DFT results

* Nb2O5 (space group P2/m): PBE calculated band gap 1.7 eV [expt.: band gap 3.1 eV (monoclinic, powder, diffuse reflectance spectroscopy)]
* ScBi2FeO6 (space group R3): PBE net moment 0.5 μB per atom
* rhombohedral B2CS (space group R3m), (11-20) biaxial strain, ε = +2.4%: PET-MAD-S 1.6 (machine-learned potential) volume 9 Å³ per atom
* cubic CsPbCl3 (space group Pm-3m), -0.8% biaxial strain in the (111) plane: GW (G0W0@PBE) calculated band gap 3.1 eV
* orthorhombic tungsten molybdenum selenide WMoSe4 (space group Pmma), (100) biaxial strain, ε = +2%: PBE+D3(BJ) static permittivity 14
* 3C-SiC (space group F-43m), +1.5% uniaxial strain along [110]: PBE (remark: doubtful: the result may have an error that comes from the set-up or the analysis) mean electron mass 0.30 electron masses [expt.: unstrained SiC (zincblende, F-43m): electron mass 0.31 m_e]
* monoclinic cobalt nickel silicide Co3NiSi8 (space group C2/m), (001) biaxial strain, ε = +0.5%: PBEsol volume 13 Å³ per atom
* layered perovskite Rb2MgF4: PBE+D3(BJ) volume 17 Å³ per atom
* rhombohedral mercury zinc selenide Hg4ZnSe5 (space group R3m), +2% [0001] uniaxial strain, lateral dimensions fixed: PBEsol energy relative to the unstrained cell 2.931 meV/atom, uniaxial stress, positive in tension 1.739 GPa
* monoclinic SnGe2Si3N8 (space group C2), (001) biaxial strain, ε = -0.8%: r2SCAN volume 11 Å³ per atom
* orthorhombic intermetallic Ag2Cd (space group Immm), (001) biaxial strain, ε = +1.2%: PBE (remark: doubtful) energy relative to the unstrained cell 1.661 meV/atom
* hexagonal intermetallic Mn3Sn (space group P63/mmc), in the ferromagnetic phase: RPBE (remark: doubtful) density of states within about 0.2 eV of the Fermi level 0.846 states/eV per atom, spin polarisation near the Fermi level 7.33 %
* ZrTi3Si4 (space group Pm), -3% biaxial strain in the (001) plane: PET-OMat-S (machine-learned potential) volume 15 Å³ per atom
* tetragonal Mn6Cd2CN (space group P4/mmm): PBE net moment 1.8 μB per atom
* cubic intermetallic VAg3 (space group Pm-3m), +1% [111] uniaxial strain, lateral dimensions fixed: PBE net moment 0.9 μB per atom
* ScGaO3 (space group R3c), on the lattice of InGaO3: PBE lowest optical phonon at the zone centre (negative if imaginary) 133.9 cm⁻¹
* In2CoF4 (space group I4/mmm): HSE06 calculated band gap 3.0 eV
* monoclinic W3MoSe4Te4 (space group Pm), +2.4% uniaxial strain parallel to [100]: rev-vdW-DF2 calculated smallest direct gap 0.890 eV
* wurtzite GaP: WC hole mass (harmonic mean over directions) 0.250 m_e [expt.: GaP (zincblende, F-43m): hole mass 0.5 m_e (300 K)]
* stannite Cu2MnSnS4, (001) biaxial strain, ε = +1.5%: PBEsol volume 20 Å³ per atom
* hexagonal TiCo6Ge4Si2 (space group P-6m2): r2SCAN volume 12 Å³ per atom
* Ag2PdPbO4 (space group I-4m2): PBEsol density of states within about 0.2 eV of the Fermi level 0.437 states/eV per atom
* InGa2AlAs4 (space group P-4m2), -3.6% uniaxial strain along [100]: GFN1-xTB (tight binding) lowest optical phonon at the zone centre (negative if imaginary) 25.39 cm⁻¹
* tetragonal Ga2PAs (space group P-4m2), (100) biaxial strain, ε = -0.5%: r2SCAN static permittivity 12